According to GGA-PBE, ordered PbS0.75Se0.25 in R-3m (strained +1.5% in shear between [1-100] and [0001]) has a theoretical smallest valence-to-conduction band gap at the same k-point of 0.473 eV.
At the GGA-PBEsol level, PtCoNi2Si4 in Pm shows an average volume per atom of 12.5 A^3/atom.
According to r²SCAN, Mn in Fm-3m has an average volume per atom of 10.5 A^3/atom. Measurements on Mn (I-43m) find a volume of 12.21 Å³/atom (298 K, diffraction).
According to PET-MAD-S 1.6 (machine-learned potential), ordered ZnS0.5Te0.5 in P3m1 (at 0.5 GPa) has a softest optical mode frequency at q = 0 (negative if unstable) of 56.90 cm⁻¹.
At the PBE+D3(BJ) level, ordered Mo0.25W0.75Te2 in Pm (-2.4% [100] uniaxial strain) (remark: doubtful: the cells may differ in a second way, such as a distortion that only some of them made, so their differences needn't come from the stated change) shows a mean lateral strain ε_lat of 1.090 %.
According to GGA-PBEsol, anatase TiO2 in I41/amd has a lattice parameter a of 3.773 Å, a lattice parameter c of 9.564 Å, a crystal density of 3.896 g/cm3 and a mean nearest-neighbour (NN) spacing of 1.930 Å. When it is measured, a = 3.78, c = 9.51 Å (anatase, single crystal) and the density is 3.893 g/cm³ (anatase, 298 K, X-ray diffraction).
According to SevenNet-0 (machine-learned potential), AlSb in Pmmn (remark: without LO-TO splitting) has a maximum zone-center phonon frequency (no LO-TO splitting) of 180 cm⁻¹. Measurements on AlSb (F-43m) find a highest zone-centre phonon of 319 cm⁻¹ (infrared reststrahlen reflectivity).
At the GGA-PBEsol level, Ag3Sb in P-6m2 ((0001) biaxial strain, ε = -1%) shows a lattice parameter a of 3.036 Å, a lattice parameter c of 9.524 Å, a crystal density of 9.730 g/cm3, a mean nearest-neighbour (NN) spacing of 2.887 Å, a shortest Ag–neighbor distance in the first coordination shell of 2.838 Å and a d_max from Ag to its first coordination shell of 3.078 Å. Measurements on unstrained Ag3Sb (dyscrasite) find a density of 9.74 g/cm³.
At the GGA-PBE level, an atomically thin sheet of SnCuO2 (uniaxially strained in-plane by +4.5%, normal to a shortest lattice vector, remaining dimensions unchanged) shows an E_strained − E_unstrained of 11.77 meV atom⁻¹ and a 2D uniaxial stress σ (positive in tension) of 2.368 N/m.
At the MACE-MPA-0 (machine-learned potential) level, SrAl2PbO6 in P4/mmm shows an E_f of -2.37 eV atom⁻¹.
At the PET-OMAD-S (machine-learned potential) level, Li3PTe4 in I-42m (remark: doubtful: it relaxed to a cell whose proportions differ from the given one's by over 8%) shows an E_f of -0.43 eV atom⁻¹.
At the GGA-PBEsol level, Pd2Ni2SiGe3 in Pm (+3% uniaxial strain along [100]) shows an average volume per atom of 14.3 A^3/atom.